Formula & Space group & System & Functional & V/N [Å3/atom] & experiment \\
\hline
ZnTe & F-43m & - & PBEsol & 28.0 & volume 28.22 Å³/atom (diffraction) \\
rutile O2Sn & P4_2/mnm, no. 136 & under an applied pressure of 8 GPa & SevenNet-l3i5+D3(BJ) (machine-learned potential) & 11.9 & O2Sn (P42/mnm) at ambient pressure: volume 11.97 Å³/atom (diffraction) \\
tetragonal As2GaIn2P & I-4m2, no. 119 & - & SevenNet-0 (machine-learned potential) & 26.4 & - \\
tetragonal AlGaP2 & P-4m2, no. 115 & - & PBE & 21.1 & - \\